Computed values

We ran SG4 on Cs2TaOBr5 (space group I4mm) (at 6 GPa) and found that its calculated band gap is 1.41 eV.

When tetragonal LiZrPdAl (space group P4/nmm) is calculated with HSEsol, the calculated band gap is 0.00 eV.

We ran r2SCAN-L on orthorhombic Ni$_5$In (space group Cmmm) (ferromagnetic configuration) and found that its calculated band gap is 0.00 eV.

We ran PBEsol+DMFT on tetragonal YTi$_2$N$_3$ (space group I4/mmm) (fixed YZr$_2$N$_3$ cell) and found that its calculated band gap is 0.00 eV.

We ran LC-ωPBE on tetragonal Sr$_2$SnO$_4$ (distrontium stannate) (space group P4$_2$/ncm) (+2.4% (001) biaxial strain) and found that its calculated band gap is 9.80 eV. Experiment gives unstrained Sr2SnO4 (Cmce) an optical gap of 4.6 eV (roughly, at an unstated temperature, by optical absorption).

When Ta2SnS6 (space group P1) (P1 order) is calculated with HSE06+D3(BJ), the calculated band gap is 0.61 eV.

We ran HSE06+D3 on monoclinic C$_4$H$_9$NO$_4$Te (space group Pc) and found that its calculated band gap is 4.41 eV.

When TaNb2MoC4 (space group Cm) is calculated with HSEsol, the calculated band gap is 0.00 eV.

When orthorhombic SiGe (space group Pmma) is calculated with r2SCAN0, the calculated band gap is 1.62 eV. In experiments on Si0.5Ge0.5 (alloy, amorphous), the optical gap is 1.45 eV (film, hydrogenated a-Si,Ge:H, about 50 at.% Ge, glow discharge, Tauc plot).

We ran GW (G0W0@PBE) on Mg4S2SeTe (space group P3m1) and found that its calculated band gap is 2.79 eV.

When W3Se4STe (space group Cm) is calculated with HSE06+D3(BJ), the calculated band gap is 1.43 eV.

We ran PBEsol+D3 on CaCdOS (space group P63mc) (+0.5% uniaxial strain along [0001]) and found that its calculated band gap is 1.59 eV.